GAM predicts that Sr₃LaAg₄ (space group R-3m, no. 166) has a density of states within about 0.2 eV of the Fermi level of 0.961 states/eV per atom.
SevenNet-l3i5 (machine-learned potential) gives Fe3CoNi4 (space group P4/mmm) a bulk modulus of 211 GPa.
PBEsol predicts that MnGa2S2Se2 (space group P1) has a lowest optical phonon at the zone centre (negative if imaginary) of 80.27 cm⁻¹.
MACE-MPA-0 (machine-learned potential) predicts that YFe₂Ge₂ (space group I4/mmm, no. 139) ((001) plane strained biaxially by +2.25%) has an energy relative to the unstrained cell of 3.242 meV/atom and a mean in-plane stress, positive in tension of 1.415 GPa.
rVV10 gives Fe₇Ni₂ (space group P-3m1, no. 164) ((0001) plane strained biaxially by +3.6%) a density of states within about 0.2 eV of the Fermi level of 1.108 states/eV per atom, a spin polarisation near the Fermi level of -66.72 %, a largest spin moment on one atom of 2.757 μB, a magnetocrystalline anisotropy (positive for an easy axis) of -0.032 meV/atom, a magnetocrystalline anisotropy per volume (positive for an easy axis) of -0.414 MJ/m³ and an orbital moment of the most magnetic element of 0.062 μB.
PBEsol gives IrSbP (space group P2₁/c, no. 14) a formation energy of -0.61 eV per atom.
vdW-DF2 gives VSb3S8 (space group R-3m) a volume of 25.4 Å³ per atom.
HSE06 predicts that CsRb₃Gd₄O₈ (space group R-3m, no. 166) has a theoretical band gap of 4.25 eV.
In the lab, CaIn2As2 (P63/mmc) shows a = 4.148, c = 17.726 Å (hexagonal EuIn2P2 type, single crystal, 200 K, single-crystal X-ray diffraction). r2SCAN gives CaIn2As2 (space group P63/mmc) a density of 5.180 g/cm³, a mean distance to the nearest neighbour of 2.768 Å, a lattice constant a of 4.177 Å, a lattice constant c of 17.81 Å and a mean distance from the In site to its 4 nearest neighbours of 2.726 Å.
r²SCAN+rVV10 predicts that ZrTe₂ (zirconium ditelluride) (space group P6₃mc, no. 186) (under uniaxial strain of +2.4% in the [11-20] direction) has a density of states within about 0.2 eV of the Fermi level of 0.234 states/eV per atom.
PBEsol gives TaNbO₅ (space group Pm, no. 6) ((001) plane strained biaxially by +1.6%) a volume of 14.1 Å³ per atom.
PBEsol gives La₄Pt₂Pd₂As₃P (space group Cm, no. 8) (Cm-ordered) an energy relative to the Imm2 order of -6.830 meV/atom.
HSE06 predicts that cubic double perovskite strontium aluminum niobate (under uniaxial strain of +1.2% in the [111] direction) has a theoretical band gap of 4.56 eV.
r²SCAN50 gives Au₂CdSiSe₂Te₂ (space group Fmm2, no. 42) a volume of 27.2 Å³ per atom.
Experiment gives BeO (P63mc) a volume of 6.90 Å³/atom (diffraction). r2SCAN predicts that BeO (space group Fm-3m) has a volume of 6.0 Å³ per atom.
r²SCAN+D3(BJ) predicts that La₄PdCuZn₂ (space group P-6m2, no. 187) has a theoretical band gap of 0.00 eV.
PBEsol predicts that Mn₂FePtNi₈ (space group Cm, no. 8) has a volume of 11.2 Å³ per atom.
r2SCAN predicts that Sn₇S₅Se₂ (space group R-3m, no. 166) (at the lattice parameters of Pb₇S₅Se₂) has a theoretical band gap of 0.00 eV.
DD-RSH-CAM predicts that C₄H₁₂Ag₂N₄O₈Pt (space group P2₁/c, no. 14) (pressurized to 2 GPa) has a theoretical smallest direct gap of 4.675 eV.
r2SCAN predicts that La₃In₂Ga (space group P-3m1, no. 164) ((11-20) plane strained biaxially by -0.8%) has a lattice constant a of 5.478 Å, a lattice constant c of 6.716 Å, a density of 6.768 g/cm³, a mean distance to the nearest neighbour of 3.314 Å, a shortest distance from In to its first shell of neighbours of 3.325 Å and a longest distance from In to its first shell of neighbours of 3.938 Å.
rVV10 gives C₆H₁₆O₄P₂ (space group P-1, no. 2) (remark: doubtful) a hole mass (harmonic mean over directions) of 1.614 m_e.
rVV10 predicts that C₂H₆Br₂SSe (space group P2₁/c, no. 14) (pressurized to 1.5 GPa) (remark: without LO-TO splitting) has a highest zone-center phonon of 3100 cm⁻¹.
OFR2 predicts that Sc₃CoPt₂ (space group P4/mmm, no. 123) ((001) plane strained biaxially by +1.5%) (remark: doubtful) has a spin polarisation near the Fermi level of 25.02 % and a largest spin moment on one atom of 1.170 μB.
PBEsol predicts that CuSbN₂ (space group I-42d, no. 122) has a lowest optical phonon at the zone centre (negative if imaginary) of 74.39 cm⁻¹.
PET-OMat-S (machine-learned potential) predicts that K₂CdGeSe₃S (space group Cmm2, no. 35) has a formation energy of -0.81 eV per atom.
PBEsol predicts that V₄C₂AsSe (space group P-6m2, no. 187) has a theoretical band gap of 0.00 eV.
rVV10 predicts that Mn₈Te₃Se₅ (space group Cm, no. 8) (at the lattice parameters of Zn₈Te₃Se₅) has a mean distance to the nearest neighbour of 2.526 Å and a mean distance from the Mn site to its first shell of neighbours of 2.660 Å.
HSEsol predicts that Pu4SeS3 (space group Pm-3m) (+1.6% biaxial strain in the (001) plane) has a largest spin moment on one atom of 5.145 μB.
PBEsol gives CdSnBr₆ (space group P-3, no. 147) a theoretical band gap of 0.70 eV.
r2SCAN predicts that Cs4Ag2AsBi (space group Amm2) has a theoretical band gap of 1.23 eV.
HSE06 gives Mo₂Re₂S₃Te₅ (space group P3m1, no. 156) a density of states within about 0.4 eV of the Fermi level of 0.210 states/eV per atom, a spin polarisation near the Fermi level of 48.24 % and a largest spin moment on one atom of 0.814 μB.
EAM (force field) predicts that Ag₈Zr (space group I4/mmm, no. 139) has an elastic constant C44 of 47.14 GPa, a Poisson's ratio (Hill average) of 0.373, a longitudinal speed of sound in a polycrystal of 3.577 km/s, a transverse speed of sound in a polycrystal of 1.610 km/s and an elastic Debye temperature of 207.8 K.